| Formula | Symmetry | Case | lab value | Theory | Remark | Result |
|---|---|---|---|---|---|---|
| InLu<sub>3</sub>Mg<sub>2</sub> | P-3m1 | - | - | r2SCAN | - | enthalpy of formation -0.25 eV per atom |
| NiScLiGe | F-43m | - | - | PBEsol | without LO-TO splitting | highest Γ-point phonon frequency 435 cm-1 |
| InSc<sub>4</sub>GeC<sub>2</sub> | P-6m2 | - | - | HSE06 | - | calculated band gap 0.00 eV |
| MoTa | Cmme | - | - | PET-OMat-S (machine-learned potential) | - | enthalpy of formation -0.07 eV per atom |
| Co<sub>4</sub>SiGe | Imma | constrained to the Pd<sub>4</sub>SiGe lattice | - | PBEsol | - | electronic density of states near the Fermi level (within about 0.4 eV) 1.285 states/eV per atom; spin polarization near E<sub>F</sub> -64.64 %; largest atomic spin magnetic moment 1.548 Bohr magnetons |
| Ti<sub>3</sub>MgN | Pm-3m | - | - | r²SCAN+SOC | - | V/N 14.6 Å³ per atom |
| Tl<sub>3</sub>CO<sub>3</sub>F | P6<sub>3</sub>/m | - | - | r2SCAN | - | enthalpy of formation -1.40 eV per atom |
| Ag<sub>4</sub>C<sub>2</sub>S<sub>5</sub>O | P1 | - | - | r²SCAN+D4 | doubtful: the cell and its end members may not have kept one structure | mixing energy relative to Ag<sub>2</sub>CO<sub>3</sub> and Ag<sub>2</sub>CS<sub>3</sub> in the P21/m structure -2.437 meV atom⁻¹ |
| SnPd<sub>3</sub>Mg<sub>2</sub> | P-3m1 | - | - | PBEsol+SOC | - | V/N 16.2 Å³ per atom |
| antimonselite (Sb<sub>2</sub>Se<sub>3</sub>) | - | uniaxial strain ∥ [001]: +2% | Sb2Se3 (Pnma): a = 11.77, b = 3.962, c = 11.62 Å (diffraction, on the paper's own axes); unstrained Sb2Se3 (orthorhombic, Pnma): density 5.81 g/cm³ | HSE06+D3 | - | cell length a 11.95 Å; length of lattice vector b 3.949 Å; c-axis length 11.78 Å; D<sub>calc</sub> 5.737 g/cm3; average nearest-neighbour interatomic distance 2.617 Å; shortest Sb nearest-neighbour distance 2.579 Å |
| AuNb<sub>7</sub> | P4/mmm | 16 GPa | - | PBEsol | - | calculated band gap 0.00 eV |
| AgLaF<sub>4</sub> | P4/mmm | - | - | PET-MAD-S 1.6 (machine-learned potential) | - | bulk modulus B 72 GPa |
| TiAu<sub>3</sub>NaS<sub>4</sub> | P-43m | - | - | r2SCAN | - | V/N 23.4 Å³ per atom |
| AlIrPt<sub>2</sub>Co<sub>2</sub> | P4mm | - | - | PBEsol | - | electronic density of states near the Fermi level (within about 0.2 eV) 1.090 states/eV per atom; spin polarization near E<sub>F</sub> -41.50 %; shear modulus (VRH average) 103.6 GPa; polycrystalline Young's modulus (Hill) 271.9 GPa; elastic modulus C<sub>11</sub> 422.1 GPa; elastic modulus C<sub>12</sub> 113.7 GPa |
| zinc-blende LuN | - | - | LuN (Fm-3m): volume 13.53 Å³/atom (diffraction) | HSE06 | - | V/N 16.9 Å³ per atom |
| NiPd<sub>2</sub>Ta | P4/mmm | under biaxial strain of -3.6% in the (001) plane, other dimensions fixed | - | HSE06 | without LO-TO splitting | highest Γ-point phonon frequency 273 cm-1 |